Calculated properties

hexagonal BiSc2Te (space group P63/mmc, #194) by r2SCAN → volume 26.4 Å³/atom
D03 Mg3La by r2SCAN → volume 26.3 Å³/atom; vs expt.: volume 26.29 Å³/atom (diffraction)
Hf8Zr8CN15 (space group R3m), no spin by r2SCAN → volume 11.9 Å³/atom
Cs2PtC2H (space group Imm2) by r2SCAN → volume 24.6 Å³/atom
orthorhombic ordered Sr0.25Ca0.75Si (space group Pmm2, #25) by r2SCAN → volume 24.7 Å³/atom
tetragonal Sc2SiSe (space group I41/amd, #141) by r2SCAN+rVV10 → volume 20.4 Å³/atom
tetragonal ZrCaP2 (space group I41/amd, #141) by r2SCAN → volume 21.0 Å³/atom
orthorhombic HgAg2GeSe2S2 (space group Pmn21, #31) by HSE06 → volume 25.1 Å³/atom
SrZnCo(PO4)2 (space group P-1) by r2SCAN+U → volume 11.9 Å³/atom
rhombohedral Sn3NiLi2O8 (space group R-3m, #166) by r2SCAN → volume 11.8 Å³/atom
cubic Mn2ZnTe4 (space group Fd-3m, #227) by r2SCAN → volume 27.4 Å³/atom
orthorhombic In8Ag3Ca3 (space group Immm, #71) by r2SCAN → volume 24.3 Å³/atom
FeCoSb4 (space group P2/m) by r2SCAN → volume 20.3 Å³/atom
Ca2GeO4 (space group I41/acd) by r2SCAN → volume 11.6 Å³/atom; vs expt.: Ca2GeO4 (Pnma): volume 14.46 Å³/atom (295 K, diffraction)
trigonal SnNi2Se3 (space group P-3m1, #164) by r2SCAN+rVV10 → volume 18.9 Å³/atom
monoclinic InBiS2 (space group P21/m, #11) by r2SCAN → volume 27.0 Å³/atom
triclinic RhIn15Se16S8 (space group P1, #1) by r2SCAN+rVV10 → volume 31.8 Å³/atom
Pb2MoO5 (space group C2/m) by r2SCAN+rVV10 → volume 16.9 Å³/atom; vs expt.: volume 16.98 Å³/atom (diffraction)
tetragonal Mg2Eu2Ca2N (space group I41/amd, #141) by r2SCAN+rVV10 → volume 27.8 Å³/atom
HP3-SiS2 by r2SCAN+rVV10 → volume 21.7 Å³/atom; vs expt.: volume 21.34 Å³/atom (diffraction)
hexagonal GdHI2 (space group P63/mmc, #194) by r2SCAN+rVV10 → volume 27.0 Å³/atom
rhombohedral Al8Dy3Tb (space group R3m, #160) by r2SCAN → volume 20.0 Å³/atom
LuFe2Si2 (space group I4/mmm) by r2SCAN → volume 15.0 Å³/atom
CuCoS4 (space group P21/c) by r2SCAN → volume 15.0 Å³/atom